Simulation summary

tetragonal Ga2SeI4 (space group I4/mmm) was studied in PET-OMAD-S (machine-learned potential), where its modulus of rigidity (Hill average) equals 8.68 GPa, its Young's modulus (Voigt–Reuss–Hill average) equals 22.36 GPa, its C11 equals 46.93 GPa, its C12 equals 8.64 GPa, its C13 equals 4.66 GPa and its C33 equals 32.13 GPa. orthorhombic SnGe4Si (space group Imm2) was studied in MACE-MPA-0 (machine-learned potential), where its modulus of rigidity (Hill average) equals 32.04 GPa, its Young's modulus (Voigt–Reuss–Hill average) equals 82.95 GPa, its polycrystalline Poisson's ratio ν (Hill average) equals 0.294, its H_V (empirical estimate) equals 4.838 GPa, its polycrystalline longitudinal sound velocity equals 4.722 km/s and its polycrystalline transverse sound velocity equals 2.548 km/s. Within PET-MAD-S 1.6 (machine-learned potential), tetragonal Bi2Cd2NaK (space group P4mm) is found to have a modulus of rigidity (Hill average) of 10.63 GPa, a Young's modulus (Voigt–Reuss–Hill average) of 27.42 GPa, a C11 of 49.52 GPa, a C12 of 6.74 GPa, a C13 of 14.50 GPa and a C33 of 28.64 GPa. When BeO (P63mc) is measured, the shear modulus is 168 GPa (isotropic average of measured elastic constants). When BeO (wurtzite, P63mc) is measured, the Young's modulus is 350 GPa (ceramic). Within PET-OMAD-S (machine-learned potential), BeO (space group P63/m) is found to have a modulus of rigidity (Hill average) of 95.27 GPa, a Young's modulus (Voigt–Reuss–Hill average) of 240.7 GPa, a C11 of 279.4 GPa, a C12 of 106.3 GPa, a C13 of 102.0 GPa and a C33 of 352.6 GPa. Within PET-OMat-S (machine-learned potential), trigonal RuNbHfN3 (space group P312) is found to have a modulus of rigidity (Hill average) of 81.73 GPa, a Young's modulus (Voigt–Reuss–Hill average) of 222.4 GPa, a C11 of 339.9 GPa, a C12 of 194.4 GPa, a C13 of 215.3 GPa and a C33 of 509.8 GPa. tetragonal Hg2AgBSe4 (space group I-4) was studied in GGA-PBEsol, where its modulus of rigidity (Hill average) equals 18.47 GPa, its Young's modulus (Voigt–Reuss–Hill average) equals 50.52 GPa, its C11 equals 80.47 GPa, its C12 equals 55.06 GPa, its C13 equals 55.47 GPa and its C33 equals 78.34 GPa. Within PET-MAD-S 1.6 (machine-learned potential), trigonal PdV2SrS8 (space group P-3) is found to have a modulus of rigidity (Hill average) of 13.06 GPa, a Young's modulus (Voigt–Reuss–Hill average) of 35.50 GPa, a C11 of 58.27 GPa, a C12 of 37.75 GPa, a C13 of 31.24 GPa and a C33 of 60.10 GPa. Within Stillinger-Weber (force field), trigonal ZnCd5Se4Te2 (space group P3m1) is found to have a modulus of rigidity (Hill average) of 24.37 GPa, a Young's modulus (Voigt–Reuss–Hill average) of 62.89 GPa, a C11 of 84.81 GPa, a C12 of 34.42 GPa, a C13 of 30.91 GPa and a C33 of 87.74 GPa.